WC gives neutral Pt on the Zn site (Pt(Zn)) (9-fold site) in Pt2 Sn2 Zn3 (No. 194) (42-atom cell) a density of states within about 0.4 eV of the Fermi level of 0.283 states/eV per atom.
As measured, Rh2CuSn (Fm-3m) has a volume of 14.51 Å³/atom (diffraction). r2SCAN predicts that Heusler Rh2CuSn has a volume of 14.6 Å³/atom.
LDA predicts that an atomically thin sheet of 4H-AgI (3 layers) has an ionization potential of 5.84 eV.
r2SCAN gives Nb1 Ru1 Ti1 W1 (No. 47) a lattice constant a of 3.148 Å, a lattice constant b of 4.432 Å and a lattice constant c of 4.507 Å.
rev-vdW-DF2 predicts that Ba1 Ge2 Pb1 Rh1 (No. 42) has a density of states within about 0.4 eV of the Fermi level of 0.448 states/eV per atom.
LDA predicts that Hf substituting for Pd (next to 9 Pd and 5 Ti) in Ti3Pd5 (P4/mmm) (1 in 20) has a density of states within about 0.4 eV of the Fermi level of 0.969 states/eV per atom.
r2SCAN gives the (110) Mo2 Ta1 Ti1 surface (No. 99) (6.7 Å film) a density of states within about 0.2 eV of the Fermi level of 1.199 states/eV per atom.
r2SCAN+D3(BJ) predicts that the (110) surface of Y4HfRh5 (P4/mmm) (7.0 Å film) has a density of states within about 0.2 eV of the Fermi level of 0.642 states/eV per atom.
LDA predicts that a Fe atom occupying a Ga lattice site (Fe(Ga)) (next to 4 N) in ordered Ga2.5Al0.5N2P (No. 146) (1 in 10) (remark: doubtful: it includes the strain energy of another functional's geometry) has a substitution energy of 2.35 eV.
HSE06 gives the (10-10) Pd6 Sn1 Te2 surface (No. 189) (6.4 Å film) (remark: doubtful: it includes the strain energy of another functional's geometry) a surface energy of 0.66 J/m2.
PBEsol gives a Ni atom occupying a Cu lattice site (Ni(Cu)) in Cu1 La4 Zn1 (No. 123) (1 in 4) a substitution energy of -0.10 eV.
r2SCAN gives the (100) Nb4 Si3 W1 surface (No. 140) (9.9 Å film) a theoretical band gap of 0.00 eV.
BEEF-vdW predicts that the (110) Al1 Pd5 Zn4 surface (No. 123) (6.6 Å film) (remark: doubtful: it includes the strain energy of another functional's geometry) has a surface energy of 1.11 J/m2.
PBEsol gives As1 Y1 Zr1 (No. 129) a volume of 21.6 Å³/atom.
HSE06 gives a (010)-oriented slab of Cu2 S3 Sn1 (about 11 Å thick (on the ordered crystal's own axes)) (remark: doubtful) a theoretical band gap of 0.87 eV.
r2SCAN predicts that a neutral Cd-site vacancy (V(Cd)) (site 3 of 3) in Cd5 S6 Zn1 (No. 146) (24-atom cell) has a mean outward shift of the defect site's first shell of neighbours of -0.017 Å and a largest shift of a host atom of 0.241 Å.
HISS gives rock-salt LaN (No. 225) a theoretical band gap of 1.01 eV.
PBEsol gives an Ir atom occupying a Mg lattice site (Ir(Mg)) in wurtzite MgTe (No. 186) (2.78% Ir) a net spin moment of the cell of 3 μB and a largest spin moment on one atom of 1.363 μB.
PBEsol gives the (10-10) Sn1 Ti2 surface (No. 194) (8.1 Å film) a surface energy of 1.89 J/m2.
HSE06 predicts that a Hg atom occupying an In lattice site (Hg(In)) (site 7 of 8) in ordered InP0.5As0.375Sb0.125 (No. 8) (1 in 16) (remark: doubtful: it includes the strain energy of another functional's geometry) has a substitution energy of 1.31 eV.
Experimentally, Ni2 Si1 (Pnma) has a work function of 4.94 eV. HSE03 gives the (10-10) Ni2 Si1 surface (No. 189) (16.6 Å film) a work function of 4.93 eV.
r2SCAN predicts that an atomically thin sheet of In6 S2 Se3 Te1 (No. 8) (2 layers) has an electron effective mass of 0.19 m_e.
HSE06 gives the (010) surface of Zr3MoC2N2 (Cm) (6.4 Å film) (remark: doubtful: it includes the strain energy of another functional's geometry) a surface energy of 2.78 J/m2.
B3LYP gives H2 I4 La1 Sc1 (No. 12) (remark: doubtful: it includes the strain energy of another functional's geometry) an energy of mixing from LaHI2 and ScHI2 in the P63/mmc structure of 30.25 meV/atom.
r2SCAN+D3(BJ)-ATM gives a neutral Sb vacancy in Y4SbBi3 (P2/c) (32-atom cell, from the pure elements) a formation energy of 3.84 eV.
r2SCAN+rVV10 predicts that neutral Li in an interstitial position (Li(i)) in Pt1 Se4 Zr1 (No. 12) (36-atom cell, from the pure elements) has a formation energy of -1.47 eV.
r2SCAN gives a F atom occupying a C lattice site (F(C)) (site 1 of 3) in 6H-SiC (1 in 24) (remark: doubtful: the cell, or its vacuum, may be too small for this result) a mean distance from the doped site to its 4 nearest neighbours of 2.310 Å.
r2SCAN+rVV10 gives Al substituting for Fe in MnFe (P-6m2) (1 in 18) a substitution energy of -0.63 eV.
PBEsol predicts that the (001) P1 Pd4 surface (No. 88) (11.1 Å film) has a density of states within about 0.2 eV of the Fermi level of 0.472 states/eV per atom.
r2SCAN gives an As atom occupying a S lattice site (As(S)) (site 3 of 3) in S3 Se3 Sn2 Zr1 (No. 156) (1 in 12) (remark: doubtful: it includes the strain energy of another functional's geometry) a substitution energy of 1.98 eV.
PET-MAD-S 1.6+D3(BJ) (machine-learned potential) predicts that Br4 Ca1 Li2 (No. 12) (remark: without LO-TO splitting) has a highest zone-center phonon of 359 cm-1.
PBEsol predicts that Bi1 Ca2 Pb2 S1 Sb1 (No. 107) has an electron effective mass of 0.22 m_e.